First-principles data

crystal	space group	system	experimental value	method	computed widest band gap in the vicinity of the Fermi level [eV]	computed electronic gap between occupied and empty levels [eV]
tetragonal Na$_2$AgAsS$_4$	I$\bar{4}$	-	-	PBEsol	1.195	1.195
LaAgMo2O8	I-4	Cu substituting for Ag, 1 in 4	-	DD-RSH-CAM	4.293	4.293
orthorhombic InS	-	-	band gap = 1.9 eV (orthorhombic)	LDA	0.720	0.720
Ruddlesden–Popper Sr$_3$Ti$_2$O$_7$	I4/mmm	Sn incorporated on the Ti sublattice, on 1 of 8 sublattice sites	undoped Sr3Ti2O7 (I4/mmm): band gap = 3.44 eV (powder, 295 K, diffuse reflectance)	PBEsol	1.960	1.960